{"compound": "Al2NP", "space_group": "Pmn21", "method": "DFT-PBEsol", "remark": "without LO-TO splitting", "maximum zone-center phonon frequency (no LO-TO splitting) [cm⁻¹]": 621}
{"compound": "cubic SrMg", "space_group": "Pm-3m", "method": "PBE+D3(BJ)", "remark": "without LO-TO splitting", "maximum zone-center phonon frequency (no LO-TO splitting) [cm⁻¹]": 176}
{"compound": "cubic perovskite BaZrO3", "system": "under uniaxial strain of -2.4% in the [111] direction", "experiment": "unstrained BaZrO3 (cubic perovskite, Pm-3m): highest zone-centre phonon 520 cm⁻¹ (ceramic, IR spectroscopy)", "method": "PET-MAD-S 1.6 (machine-learned potential)", "remark": "without LO-TO splitting", "maximum zone-center phonon frequency (no LO-TO splitting) [cm⁻¹]": 505}
{"compound": "tetragonal HfTaSi2", "space_group": "P4/mmm", "method": "MACE-MPA-0 (machine-learned potential)", "remark": "without LO-TO splitting", "maximum zone-center phonon frequency (no LO-TO splitting) [cm⁻¹]": 332}
{"compound": "cubic BaTiO3", "experiment": "BaTiO3 (P4mm): highest zone-centre phonon 519 cm⁻¹ (polycrystal, Raman)", "method": "rigid-ion Morse (force field)", "remark": "without LO-TO splitting", "maximum zone-center phonon frequency (no LO-TO splitting) [cm⁻¹]": 644}
{"compound": "rock-salt AlN", "experiment": "AlN (F-43m): highest zone-centre phonon 646 cm⁻¹ (film, infrared spectroscopic ellipsometry)", "method": "DFT-PBE", "remark": "without LO-TO splitting", "maximum zone-center phonon frequency (no LO-TO splitting) [cm⁻¹]": 436}
{"compound": "RbAgO", "space_group": "P4/nmm", "method": "SevenNet-l3i5+D3(BJ) (machine-learned potential)", "remark": "doubtful: it relaxed to a cell whose proportions differ from the given one's by over 8%; without LO-TO splitting", "maximum zone-center phonon frequency (no LO-TO splitting) [cm⁻¹]": 602}
{"compound": "trigonal Te", "space_group": "P3121", "experiment": "highest zone-centre phonon 141 cm⁻¹ (Raman at room temperature)", "method": "rSCAN", "remark": "without LO-TO splitting", "maximum zone-center phonon frequency (no LO-TO splitting) [cm⁻¹]": 141}
{"compound": "InBP2", "space_group": "P-4m2", "system": "+3% biaxial strain in the (001) plane", "method": "SevenNet-0 (machine-learned potential)", "remark": "without LO-TO splitting", "maximum zone-center phonon frequency (no LO-TO splitting) [cm⁻¹]": 597}
{"compound": "hexagonal Sc2V", "space_group": "P-6m2", "method": "SevenNet-0 (machine-learned potential)", "remark": "without LO-TO splitting", "maximum zone-center phonon frequency (no LO-TO splitting) [cm⁻¹]": 142}
{"compound": "Sn3PbO4", "system": "2D sheet, uniaxial ΔL/L0 = -1.6% along the in-plane direction orthogonal to a shortest lattice vector", "method": "PET-MAD-S 1.6 (machine-learned potential)", "remark": "without LO-TO splitting", "maximum zone-center phonon frequency (no LO-TO splitting) [cm⁻¹]": 557}
{"compound": "GeBi2Te4", "system": "sheet, +1% biaxial strain in its plane", "method": "DFT-PBEsol", "remark": "without LO-TO splitting", "maximum zone-center phonon frequency (no LO-TO splitting) [cm⁻¹]": 153}
{"compound": "orthorhombic CsAgCl2", "method": "DFT-PBEsol", "remark": "without LO-TO splitting", "maximum zone-center phonon frequency (no LO-TO splitting) [cm⁻¹]": 222}
{"compound": "orthorhombic NaSn2", "space_group": "Fmmm", "method": "DFT-PBE", "remark": "without LO-TO splitting", "maximum zone-center phonon frequency (no LO-TO splitting) [cm⁻¹]": 139}
{"compound": "cubic LaSn3", "space_group": "Pm-3m", "system": "with the lattice vectors of LaPb3", "method": "DFT-PBEsol", "remark": "without LO-TO splitting", "maximum zone-center phonon frequency (no LO-TO splitting) [cm⁻¹]": 123}
{"compound": "GeTe", "system": "sheet, -0.5% biaxial strain in its plane", "method": "SevenNet-0 (machine-learned potential)", "remark": "without LO-TO splitting", "maximum zone-center phonon frequency (no LO-TO splitting) [cm⁻¹]": 145}
{"compound": "monoclinic SnSi2O6", "space_group": "C2", "system": "+3% strain along the [100] axis, no transverse cell relaxation", "method": "DFT-PBEsol", "remark": "without LO-TO splitting", "maximum zone-center phonon frequency (no LO-TO splitting) [cm⁻¹]": 1055}
{"compound": "beta-LiPb", "space_group": "Pm-3m", "method": "PET-OMAD-S (machine-learned potential)", "remark": "without LO-TO splitting", "maximum zone-center phonon frequency (no LO-TO splitting) [cm⁻¹]": 248}
{"compound": "L10 CoPt", "method": "SevenNet-l3i5 (machine-learned potential)", "remark": "without LO-TO splitting", "maximum zone-center phonon frequency (no LO-TO splitting) [cm⁻¹]": 223}
{"compound": "trigonal SrHfS3", "space_group": "P3m1", "method": "DFT-PBE", "remark": "without LO-TO splitting", "maximum zone-center phonon frequency (no LO-TO splitting) [cm⁻¹]": 348}
{"compound": "BaWP2O8", "space_group": "C2/m", "method": "MACE-MPA-0 (machine-learned potential)", "remark": "without LO-TO splitting", "maximum zone-center phonon frequency (no LO-TO splitting) [cm⁻¹]": 1102}
{"compound": "hexagonal Ag2Pb", "space_group": "P6/mmm", "method": "MACE-MPA-0 (machine-learned potential)", "remark": "without LO-TO splitting", "maximum zone-center phonon frequency (no LO-TO splitting) [cm⁻¹]": 122}
{"compound": "Tl2Ge2Cl3Br3", "space_group": "P-4m2", "method": "PET-OMAD-S (machine-learned potential)", "remark": "without LO-TO splitting", "maximum zone-center phonon frequency (no LO-TO splitting) [cm⁻¹]": 210}
{"compound": "monoclinic Cd4HgSe5", "space_group": "Cm", "method": "Stillinger-Weber (force field)", "remark": "without LO-TO splitting", "maximum zone-center phonon frequency (no LO-TO splitting) [cm⁻¹]": 255}